Simulation summary

formula, space group, case, theory, remark, result, measured
In6Al6SbAs11, P1, interstitial H, "r2SCAN+rVV10, against HSE06's band edges", -, deepest defect level measured from the nearest band edge 0.65 eV; donor ionization energy ΔED from the conduction band edge 0.65 eV; acceptor transition level relative to the valence band maximum 0.81 eV; H⁺ interstitial formation energy at the valence band edge 1.06 eV, -
BaSr3Cu12O16, Immm, -, HSE06, the magnetic order is undecided, maximum on-site magnetic moment 0.69 μB; magnetic polarization J 0.00 T; energy of the lowest non-ferromagnetic order relative to the ferromagnetic state -107 meV per magnetic atom, -
Pd₂Al₅, "I4/mmm, no. 139", -, PBEsol, -, total magnetic moment per atom 0.00 μB per atom, -
Sb₂₃O₃₀F₃, "Cm, no. 8", -, r2SCAN+rVV10, -, total magnetic moment per atom 0.00 μB per atom, -
HfP₂S₆, "R3, no. 146", -, HSE06+D3, -, calculated smallest direct gap 2.82 eV; calculated band-gap energy (incl. SOC) 2.75 eV; ρ_calc 3.61 g/cm³; signed distance to the hull of all other phases (positive above) -9 meV atom⁻¹, -
(111) Heusler Co₂FeGe surface, -, -, r²SCAN, -, surface energy γ 2.36 J/m², -
GaGePN₄, "R3, no. 146", -, HSE06, -, atomic volume 11.4 Å^3/atom, -
ZrPt₈Si₄, "I4/mmm, no. 139", -, r²SCAN, -, atomic volume 15.2 Å^3/atom, -
(150) MgAl₃SnN₅ surface, "C222₁, no. 20", -, r²SCAN, -, surface energy γ 2.17 J/m², -
(112̄4) Sc₃Ni₇B₂ surface, "P6₃/mmc, no. 194", non-spin-polarized, r²SCAN, -, WF 4.07 eV, -
LaGeSe3, P21/c, -, r2SCAN+D4, -, calculated smallest direct gap 0.59 eV, -
Sr₃GeI₂, "C2/m, no. 12", -, r²SCAN, -, modulus of elasticity in shear 13 GPa; E-modulus 33 GPa, -
Mg₂Zn₁₄Ge₁₆AsN₃₁, "P1, no. 1", non-spin-polarized, r²SCAN, -, ΔHf -0.33 eV atom⁻¹, -
Mg₃AgB₄, "P6̄m2, no. 187", -, r²SCAN, -, bulk modulus 113 GPa, -
AgVO₄, "C2/c, no. 15", -, r2SCAN+U, -, ρ_calc 3.80 g/cm³; signed distance to the hull of all other phases (positive above) 127 meV atom⁻¹, -
Na₂PdPtIn, "Cc, no. 9", -, r2SCAN+rVV10, -, calculated bandgap energy 0.00 eV, -
HfTaCuAl₃, "R3m, no. 160", -, r²SCAN, -, "Fermi velocity (RMS average) 3.38 10⁵ m/s; plasma energy along the a direction 2.79 eV; ħω_p,b 2.79 eV; ωp,c 2.65 eV", -
RbSr3Nb8O16, P21/m, -, r²SCAN, -, average surface energy of the equilibrium crystal shape 0.90 J/m²; proportion of the equilibrium particle surface occupied by the dominant facet type 59 %; particle flatness (Wulff model) 2.87; elongation of the equilibrium crystal shape 1.02; Wulff crystal sphericity 0.74; formation energy at a particle size of 5 nm -2.689 eV atom⁻¹, -
Rb₂KMg₂F₇, "I4/mmm, no. 139", -, r2SCAN+rVV10, -, atomic volume 14.4 Å^3/atom, -
HgCd₂S₃, "Cc, no. 9", -, HSE06, -, calculated smallest direct gap 1.52 eV, -
ZrC8, P6/mmm, -, r²SCAN, -, ΔHf 0.17 eV atom⁻¹, -
CsV₄C₄, "Cmmm, no. 65", -, r²SCAN, the magnetic order is undecided, total magnetic moment per atom 0.14 μB per atom, -
V₂O₅, "C2/m, no. 12", -, r2SCAN+U+rVV10, -, ΔHf -2.23 eV atom⁻¹, "V2O5 (Pmmn): formation enthalpy = -1551 kJ/mol (powder, 298 K, standard enthalpy quoted from the CRC Handbook)"
BiSiAsO₅, "Cc, no. 9", -, r²SCAN, -, bulk modulus 64 GPa, -